Computed values

[GW (G0W0 from PBE)] rocksalt CaO (Fm-3m): calculated minimum vertical band gap = 6.210 eV [experimental value: smallest direct gap = 6.88 eV (NaCl structure, 2 K, at X)]
[PET-OMAD-S (machine-learned potential)] La3N3O4Si2 (Immm): B_0 = 170 GPa
[PET-OMAD-S (machine-learned potential)] Al4PAs3 (R3m): minimum optical phonon frequency ω_min at the Γ point (imaginary modes negative) = 56.38 cm⁻¹
[PBEsol] BrCaCsI2 (Pmmm), -1% isotropic strain within the (001) plane: relative permittivity ε_r (electronic contribution, averaged over directions) = 3.568
[PBEsol] GaAlAsP (Cm), +1.5% uniaxial strain along [100]: hole effective mass (harmonic mean over directions) = 0.227 m0, strain energy E_s = 1.777 meV atom⁻¹, axial stress under uniaxial loading (tensile positive) = 1.771 GPa
[PBE] Ca2O6PbTi (Fm-3m): mean atomic volume = 13 Å^3/atom
[PET-OMAD-S (machine-learned potential)] NbSnC2 (R3m): Hill shear modulus = 47.93 GPa, polycrystalline Young's modulus (Hill) = 130.6 GPa, single-crystal elastic constant C11 = 252.1 GPa, single-crystal elastic constant C12 = 116.9 GPa, single-crystal elastic constant C13 = 102.9 GPa, single-crystal elastic constant C33 = 268.4 GPa
[PBE] AlB3Ga2Sb6 (P3m1): electronic DOS in a window of about ±0.4 eV centered on the Fermi energy = 0.398 states/eV per atom
[LDA] NiSi (Pmmn), +2.4% isotropic strain within the (100) plane: mean atomic volume = 11 Å^3/atom [experimental value: unstrained NiSi (Pnma): volume = 12.10 Å³/atom (diffraction)]
[MACE-MPA-0 (machine-learned potential)] S2V, 2D slab, -2.4% in-plane biaxial strain: strain energy E_s = 9.512 meV atom⁻¹, mean in-plane 2D stress (positive = tensile) = -2.279 N/m
[HSE06] O2SeSrZr (P4/mmm): calculated band gap = 3.2 eV
[PET-OMAD-S (machine-learned potential)] As2Ga3P (P3m1), ordering with P3m1 symmetry, 17% of pairs unlike: heat of formation = -0.3 eV per atom
[SevenNet-l3i5 (machine-learned potential)] Ge2NiPt5Si2 (Cm), -3% isotropic strain within the (001) plane: strain energy E_s = 17.56 meV atom⁻¹, mean in-plane stress (negative in compression) = -6.310 GPa
[WC] AsCNaTi2 (P4mm), under uniaxial strain of -3.6% in the [100] direction (remark: doubtful): electronic DOS in a window of about ±0.2 eV centered on the Fermi energy = 0.498 states/eV per atom
[PBEsol] GaTa (P4/mmm): mean atomic volume = 16 Å^3/atom
[r2SCAN] Mn2S3Zn (C2/m), C2/m atomic arrangement (remark: not the ground state): electronic DOS in a window of about ±0.4 eV centered on the Fermi energy = 0.140 states/eV per atom, spin polarization around the Fermi energy = 30.23 %, largest atomic spin magnetic moment = 4.311 μB